Simulation summary

When AuCuSnBi (space group P2/m) is calculated with DFT (PBE), the cell parameter a is 5.352 Å, the b-axis lattice constant is 4.447 Å, the c-axis lattice parameter is 7.700 Å, the volumetric mass density is 10.66 g cm⁻³, the mean NN distance is 2.757 Å and the conventional-cell β is 90.09 deg. When tetragonal ordered SnS₀.₂Te₀.₈ (space group I4/mmm, tetragonal) (ε_[001] = -1.5%, uniaxial) is calculated with DFT (PBE), the cell parameter a is 4.470 Å, the c-axis lattice parameter is 31.02 Å, the volumetric mass density is 6.085 g cm⁻³, the mean NN distance is 3.035 Å, the minimum distance from Te to its nearest neighbors is 3.095 Å and the longest Te–neighbour distance in the first coordination sphere is 3.273 Å. We ran DFT (PBE) on Fe3SnGe (space group R3m) (-2.25% biaxial strain in the (0001) plane) and found that its cell parameter a is 5.067 Å, its c-axis lattice parameter is 19.57 Å, its volumetric mass density is 8.219 g cm⁻³, its mean NN distance is 2.519 Å, its minimum distance from Sn to its nearest neighbors is 2.543 Å and its longest Sn–neighbour distance in the first coordination sphere is 2.788 Å. When tetragonal TaVSe₅ (space group I4mm, tetragonal) (under 3 GPa) is calculated with DFT (PBEsol), the cell parameter a is 6.577 Å, the c-axis lattice parameter is 10.94 Å, the volumetric mass density is 4.399 g cm⁻³, the mean NN distance is 2.291 Å, the minimum distance from Ta to its nearest neighbors is 2.318 Å and the longest Ta–neighbour distance in the first coordination sphere is 2.424 Å. We ran rev-vdW-DF2 on trigonal GeBi₃SbTe₇ (space group P3m1, trigonal) (-4.5% (0001) biaxial strain) and found that its cell parameter a is 4.171 Å, its c-axis lattice parameter is 25.15 Å, its volumetric mass density is 7.513 g cm⁻³, its mean NN distance is 3.020 Å, its minimum distance from Bi to its nearest neighbors is 3.037 Å and its longest Bi–neighbour distance in the first coordination sphere is 3.248 Å. We ran r2SCAN meta-GGA on tetragonal Ti₃TaNb₄Ru₈ (space group P4mm, tetragonal) and found that its cell parameter a is 3.060 Å, its c-axis lattice parameter is 26.12 Å, its volumetric mass density is 10.22 g cm⁻³, its mean NN distance is 2.675 Å and its minimum distance from Ru to its nearest neighbors is 2.614 Å. We ran DFT (PBEsol) on Y6ScInN8 (space group P2/m) and found that its cell parameter a is 5.885 Å, its b-axis lattice constant is 3.390 Å, its c-axis lattice parameter is 11.14 Å, its volumetric mass density is 6.106 g cm⁻³, its mean NN distance is 2.371 Å and its conventional-cell β is 99.83 deg. We ran DFT (PBE) on PbTiSb2 (space group R3m) (-2.4% uniaxial strain along [0001]) and found that its cell parameter a is 4.672 Å, its c-axis lattice parameter is 23.09 Å, its volumetric mass density is 5.691 g cm⁻³, its mean NN distance is 2.748 Å, its minimum distance from Sb to its nearest neighbors is 2.607 Å and its longest Sb–neighbour distance in the first coordination sphere is 2.742 Å. When trigonal ordered In₀.₅Al₀.₅P (space group P3m1, trigonal) is calculated with DFT (PBE), the cell parameter a is 4.038 Å, the c-axis lattice parameter is 6.653 Å, the volumetric mass density is 3.601 g cm⁻³ and the mean NN distance is 2.432 Å. We ran r2SCAN+D3(BJ) on trigonal NbMoS₄ (space group P-3m1, trigonal) (+1.6% (0001) biaxial strain) and found that its cell parameter a is 3.302 Å, its c-axis lattice parameter is 24.30 Å, its volumetric mass density is 4.591 g cm⁻³, its mean NN distance is 2.447 Å, its minimum distance from S to its nearest neighbors is 2.432 Å and its longest S–neighbour distance in the first coordination sphere is 2.465 Å. When monoclinic Si₂CO₆ (space group C2, monoclinic) (ε_[010] = +1.2%, uniaxial) is calculated with DFT-LDA, the cell parameter a is 7.461 Å, the b-axis lattice constant is 4.860 Å, the c-axis lattice parameter is 5.020 Å, the volumetric mass density is 2.997 g cm⁻³, the mean NN distance is 1.480 Å and the minimum distance from Si to its nearest neighbors is 1.605 Å. We ran DFT (PBEsol) on Ta3CN2 (space group Amm2) (+0.75% uniaxial strain along [010]) and found that its cell parameter a is 5.815 Å, its b-axis lattice constant is 9.063 Å, its c-axis lattice parameter is 5.235 Å, its volumetric mass density is 14.03 g cm⁻³, its mean NN distance is 2.083 Å and its minimum distance from N to its nearest neighbors is 2.034 Å. When orthorhombic SnPbSTe (space group Pmn2₁, orthorhombic) (-2% (010) biaxial strain) is calculated with rev-vdW-DF2, the cell parameter a is 4.244 Å, the b-axis lattice constant is 12.06 Å, the c-axis lattice parameter is 4.454 Å, the volumetric mass density is 7.071 g cm⁻³, the mean NN distance is 2.850 Å and the minimum distance from Pb to its nearest neighbors is 2.707 Å. We ran DFT (PBEsol) on SiO2 (space group C2) and found that its cell parameter a is 7.656 Å, its b-axis lattice constant is 12.04 Å, its c-axis lattice parameter is 4.951 Å, its volumetric mass density is 1.914 g cm⁻³, its mean NN distance is 1.631 Å and its conventional-cell β is 113.9 deg. When SiO2 (hexagonal) is measured, the density is 2650 kg/m³, or 2.65 g/cm³ (298 K). When trigonal ordered GaSe₀.₂₅S₀.₇₅ (space group P3m1, trigonal) (+0.5% (0001) biaxial strain) is calculated with PBE+D3(BJ), the cell parameter a is 3.651 Å, the c-axis lattice parameter is 15.51 Å, the volumetric mass density is 4.212 g cm⁻³, the mean NN distance is 2.380 Å, the minimum distance from S to its nearest neighbors is 2.358 Å and the longest S–neighbour distance in the first coordination sphere is 2.360 Å. We ran DFT (PBEsol) on corundum V2O3 (space group R-3c) (at 2 GPa) and found that its cell parameter a is 4.765 Å, its c-axis lattice parameter is 14.22 Å, its volumetric mass density is 5.339 g cm⁻³, its mean NN distance is 1.943 Å and its ⟨dNN⟩ (V site, 6-fold coordination) is 1.977 Å. Measurements on V2O3 (corundum, R-3c) at ambient pressure find a = 4.952, c = 14.005 Å (298 K). Measurements on V2O3 (karelianite, R-3c) at ambient pressure find a density of 5.0216 g/cm³ (X-ray density). We ran DFT (PBEsol) on Ba3B2N4 (space group P212121) and found that its cell parameter a is 4.207 Å, its b-axis lattice constant is 10.97 Å, its c-axis lattice parameter is 14.60 Å, its volumetric mass density is 4.827 g cm⁻³ and its mean NN distance is 1.806 Å. When it is measured, a = 4.247, b = 11.056, c = 14.757 Å (diffraction, on the paper's own axes). We ran DFT (PBE) on trigonal Mg₂ZnO₃ (space group P-3m1, trigonal) (ε_[0001] = -2.4%, uniaxial) and found that its cell parameter a is 3.044 Å, its c-axis lattice parameter is 7.217 Å, its volumetric mass density is 4.645 g cm⁻³, its mean NN distance is 2.119 Å, its minimum distance from Zn to its nearest neighbors is 2.155 Å and its longest Zn–neighbour distance in the first coordination sphere is 2.155 Å. When hexagonal close-packed Ir is calculated with DFT (PBE), the cell parameter a is 2.749 Å, the c-axis lattice parameter is 4.456 Å, the volumetric mass density is 21.89 g cm⁻³, the mean NN distance is 2.736 Å, the minimum distance from Ir to its nearest neighbors is 2.736 Å and the longest Ir–neighbour distance in the first coordination sphere is 2.749 Å. Experiment gives Ir (Fm-3m) a density of 22420 kg/m³ (at STP). When Ni3Cu3Sn2 (space group R-3m) (at 2.5 GPa) is calculated with DFT (PBE), the cell parameter a is 4.226 Å, the c-axis lattice parameter is 20.96 Å, the volumetric mass density is 9.280 g cm⁻³, the mean NN distance is 2.577 Å, the minimum distance from Sn to its nearest neighbors is 2.570 Å and the longest Sn–neighbour distance in the first coordination sphere is 3.034 Å. We ran DFT (PBEsol) on tetragonal ordered AlAs₀.₈Sb₀.₂ (space group I-4m2, tetragonal) (-0.5% (001) biaxial strain) and found that its cell parameter a is 4.070 Å, its c-axis lattice parameter is 28.97 Å, its volumetric mass density is 3.849 g cm⁻³, its mean NN distance is 2.485 Å, its minimum distance from Al to its nearest neighbors is 2.470 Å and its longest Al–neighbour distance in the first coordination sphere is 2.612 Å. We ran DFT (PBEsol) on a two-dimensional structure of CdSn₃O₄ and found that its cell parameter a is 5.539 Å, its mean NN distance is 2.206 Å, its z_max − z_min of the atomic positions is 2.251 Å, its minimum distance from Cd to its nearest neighbors is 2.188 Å and its longest Cd–neighbour distance in the first coordination sphere is 2.188 Å. When Ta3NbC4 (space group C2/m) (+2% biaxial strain in the (001) plane) is calculated with r2SCAN meta-GGA, the cell parameter a is 10.70 Å, the b-axis lattice constant is 3.222 Å, the c-axis lattice parameter is 5.420 Å, the volumetric mass density is 12.34 g cm⁻³, the mean NN distance is 2.226 Å and the minimum distance from Ta to its nearest neighbors is 2.220 Å. We ran DFT (PBE) on trigonal ordered ScIn₀.₅Ga₀.₅O₃ (space group P-3m1, trigonal) and found that its cell parameter a is 3.393 Å, its c-axis lattice parameter is 12.56 Å, its volumetric mass density is 4.910 g cm⁻³ and its mean NN distance is 2.081 Å. We ran DFT (PBE) on trigonal Ge₃C (space group P3m1, trigonal) (+0.8% (0001) biaxial strain) and found that its cell parameter a is 3.669 Å, its c-axis lattice parameter is 6.154 Å, its volumetric mass density is 5.321 g cm⁻³, its mean NN distance is 2.153 Å, its minimum distance from Ge to its nearest neighbors is 2.022 Å and its longest Ge–neighbour distance in the first coordination sphere is 2.487 Å. We ran DFT (PBEsol) on HfZr4C2N3 (space group R3m) (at 8 GPa) and found that its cell parameter a is 3.217 Å, its c-axis lattice parameter is 39.34 Å, its volumetric mass density is 8.609 g cm⁻³ and its mean NN distance is 2.260 Å. When orthorhombic SrCoGa (space group Pbcm, orthorhombic) is calculated with DFT (PBE), the cell parameter a is 5.886 Å, the b-axis lattice constant is 7.542 Å and the c-axis lattice parameter is 5.692 Å. When rhombohedral LuAl₃O₆ (space group R3, rhombohedral) (ε_[1-100] = +0.8%, uniaxial) is calculated with DFT (PBE), the cell parameter a is 5.066 Å, the c-axis lattice parameter is 13.37 Å, the volumetric mass density is 5.931 g cm⁻³, the mean NN distance is 1.915 Å, the minimum distance from Al to its nearest neighbors is 1.865 Å and the longest Al–neighbour distance in the first coordination sphere is 2.028 Å. When rhombohedral LuYAl₂O₆ (space group R32, rhombohedral) (+2% (0001) biaxial strain) is calculated with DFT (PBE), the cell parameter a is 5.385 Å, the c-axis lattice parameter is 12.56 Å, the volumetric mass density is 6.533 g cm⁻³, the mean NN distance is 1.989 Å, the minimum distance from Lu to its nearest neighbors is 2.209 Å and the longest Lu–neighbour distance in the first coordination sphere is 2.209 Å. When Ta5HfC3Si3 (space group Cm) (-1% biaxial strain in the (001) plane) is calculated with DFT (PBEsol), the cell parameter a is 19.60 Å, the b-axis lattice constant is 3.102 Å, the c-axis lattice parameter is 5.584 Å, the volumetric mass density is 12.09 g cm⁻³, the mean NN distance is 2.255 Å and the minimum distance from Si to its nearest neighbors is 2.398 Å. When tetragonal BaO₂ (space group I4/mmm, tetragonal) is calculated with DFT (PBEsol), the cell parameter a is 3.773 Å, the c-axis lattice parameter is 6.752 Å, the volumetric mass density is 5.849 g cm⁻³ and the mean NN distance is 1.864 Å. In experiments on BaO2 (I4/mmm), a = 3.79 Å (C11) and the density is 5.43 g/cm³ (tetragonal). We ran DFT (PBEsol) on trigonal Cd₂ZnS₂Se (space group P3m1, trigonal) (+2.25% (0001) biaxial strain) and found that its cell parameter a is 4.144 Å, its c-axis lattice parameter is 19.86 Å, its volumetric mass density is 4.872 g cm⁻³, its mean NN distance is 2.488 Å, its minimum distance from S to its nearest neighbors is 2.465 Å and its longest S–neighbour distance in the first coordination sphere is 2.534 Å.